Task: estimate the PET-OMat-S (machine-learned potential) result for trigonal PbSb2O6 (P-31m, no. 162) (at 3 gigapascals).
Answer: volume 14.8 Å³/atom
In experiments on PbSb2O6 (P-31m) at ambient pressure, the volume is 14.54 Å³/atom (diffraction).

Q: What does r2SCAN meta-GGA give for trigonal NbTaN (P3m1, no. 156)?
A: The volume is 13.5 Å³/atom.

Q: What does PET-OMAD-S (machine-learned potential) give for Ta3TiC4 (Pm-3m)?
A: The volume is 10.7 Å³/atom.

Task: estimate the GGA-PBE result for B2 AgMg.
Answer: volume 18.5 Å³/atom
In the lab, it shows a volume of 18.16 Å³/atom (diffraction).

Task: estimate the DFT-LDA result for tetragonal AlGa2P2Sb (I-4m2, no. 119).
Answer: volume 22.3 Å³/atom

Q: What does PET-MAD-S 1.6 (machine-learned potential) give for Hf2Pd (I4/mmm)?
A: The volume is 19.3 Å³/atom.
Measurements on Hf2Pd (I4/mmm) find a volume of 19.48 Å³/atom (diffraction).

Task: estimate the GGA-PBEsol result for hexagonal CdLaGe (P63mc, no. 186).
Answer: volume 24.7 Å³/atom

Task: estimate the PET-OMAD-S (machine-learned potential) result for cubic CaBr2 (Fm-3m, no. 225).
Answer: volume 29.1 Å³/atom
As measured, CaBr2 (Pnnm) has a volume of 32.74 Å³/atom (diffraction).